Computed values

formula, space group, system, theory, remark, result, experimental value
C3HfSi3Ta5, "Cm, #8", -, DFT (PBEsol), -, density of electronic states g(E) within roughly 0.4 eV on either side of the Fermi level 0.401 states/eV per atom, -
SSb2Te2, "R3m, #160", +1% equibiaxial strain in (0001), PBE+D3(BJ), -, average volume per atom 28.7 Å^3/atom, -
Mo3O8W, "P2/m, #10", at the lattice parameters of Nb3WO8, DFT (PBEsol), -, mean nearest-neighbour distance 1.984 Å; average Mo-site bond length (6 nearest neighbors) 2.044 Å, -
fluorite O2Ti, -, -, MACE-MPA-0+D3(BJ) (machine-learned potential), -, energy relative to the rutile phase 213.3 meV per atom, -
Sc2In3AlN6, Pmm2, at 8 GPa, PET-MAD-S 1.6 (machine-learned potential), -, average volume per atom 11.1 Å^3/atom, -
PbSn4Te5, "I4/mmm, #139", +1% uniaxial strain parallel to [100], DFT (PBE), -, average volume per atom 34.1 Å^3/atom, -
MgZnO2, Pmn21, -0.8% biaxial strain in the (001) plane, HSE06@PBE, -, calculated Eg^dir 3.533 eV, "MgZnO2 (alloy, P63mc): band gap 4.5 eV (film)"
O8Si3Sn, "R3m, #160", -, DFT (PBEsol), -, density 2.343 g/cm³; mean nearest-neighbour distance 1.634 Å; lattice constant a 5.440 Å; length of lattice vector c 27.46 Å; average Sn-site bond length (4 nearest neighbors) 1.881 Å, -
O6PbSrZr2, "Pmm2, #25", "(010) in-plane biaxial strain of +1.6%, no out-of-plane cell relaxation", DFT (LDA), doubtful, effective mass of electrons 1.34 m0, -
CrGaS2Br2, Pmm2, -, rev-vdW-DF2, -, average volume per atom 22.7 Å^3/atom, -
Co6MoW, "P-6m2, #187", -, TPSS, -, magnetic moment per atom 0.25 μ_B/atom, -
MoO4W, -, ultrathin sheet, LAK, -, VBM depth below vacuum 6.84 eV, -
galena (PbS), -, +1.5% uniaxial strain parallel to [001], DFT (PBEsol), -, calculated Eg^dir 0.248 eV, "unstrained PbS (rocksalt, Fm-3m): smallest direct gap 0.41 eV (300 K, direct)"
α-N4Si3, -, +1.6% equibiaxial strain in (0001), vdW-DF-cx, -, calculated Eg^dir 4.360 eV, "unstrained N4Si3 (P31c): optical gap 5.6 eV (powder, diffuse reflectance edge)"
Hg6S3SeTe2, "P3m1, #156", -, RPBE, -, calculated band gap 0.00 eV, -
CdFeOS, "R3m, #160", -, DFT (PBEsol), doubtful, formation energy per atom -0.50 eV atom⁻¹, -
LaNaS6Ti2, "Amm2, #38", -, DFT (PBE), -, average volume per atom 22.0 Å^3/atom, -
C4NbTa3, "Cmmm, #65", -, SCAN, doubtful: it includes the strain energy of another functional's geometry, formation energy per atom -0.63 eV atom⁻¹, -
La2O3, "P6/mmm, #191", -, DFT (PBEsol), -, calculated band gap 1.41 eV, "La2O3 (hexagonal, P-3m1): band gap 5.8 eV"
zircon-type O4SiZr, -, -0.75% equibiaxial strain in (001), PET-OMat-S (machine-learned potential), -, "strain energy per atom 1.371 meV per atom; average in-plane normal stress (+ tensile, − compressive) -2.660 GPa", -
Cl8GaTa, "P2, #3", -, DFT (PBE), doubtful: it includes the strain energy of another functional's geometry, formation energy per atom -1.27 eV atom⁻¹, -
monoclinic HfO2, -, -, DFT (PBEsol), -, formation energy per atom -3.63 eV atom⁻¹, "formation enthalpy -3.9547 eV/atom (monoclinic, 298 K)"
AgBr2Cl2Ga, "C2/m, #12", -, HSE06@PBE, -, calculated Eg^dir 2.623 eV, -
Mn3SeTe2, Imm2, on the lattice of Zn3SeTe2, DFT (PBE), -, magnetic moment per atom 2.36 μ_B/atom, -
rutile GeO2, P42/mnm, +2% uniaxial strain along [001], DFT (PBE), -, calculated Eg^dir 1.453 eV, "unstrained GeO2 (rutile, P42/mnm): band gap 4.6 eV (single crystal, spectroscopic ellipsometry)"
GaInS2, -, ultrathin sheet, HSEsol, -, calculated band gap 2.65 eV, -
Zr4Al2CN, P312, -, DFT (r2SCAN), -, density of electronic states g(E) within roughly 0.4 eV on either side of the Fermi level 0.337 states/eV per atom, -
AlInN2, "P3m1, #156", -, DFT (PBEsol), -, calculated Eg^dir 0.932 eV, "Al0.5In0.5N (alloy, wurtzite, P63mc): optical gap 2.56 eV (film, sputtered on sapphire, degenerate n-type 10^20-10^21 cm-3, Burstein-Moss shifted)"
C6Gd5Mn2, "R-3m, #166", -, PBE+U, -, maximum site-projected spin moment 7.050 Bohr magnetons, -
Ga3NAs2, I-4m2, on the lattice of Al3NAs2, DFT (PBEsol), -, shear modulus (VRH average) 48.47 GPa; isotropic Young's modulus in the Voigt–Reuss–Hill (VRH) scheme 126.0 GPa; stiffness matrix element C11 182.3 GPa; stiffness matrix element C12 59.20 GPa; stiffness matrix element C13 82.18 GPa; stiffness matrix element C33 134.8 GPa, -
Al2AsN, P-4m2, -, DFT (LDA), -, density of electronic states g(E) within roughly 0.2 eV on either side of the Fermi level 0.189 states/eV per atom; mean Fermi speed 4.413 10⁵ m/s, -
B6Fe2IrNi3, "Amm2, #38", -, SevenNet-0 (machine-learned potential), doubtful: it relaxed to a cell whose proportions differ from the given one's by over 8%, min. optical phonon freq. at Γ (imag. as negative) 64.30 cm^-1, -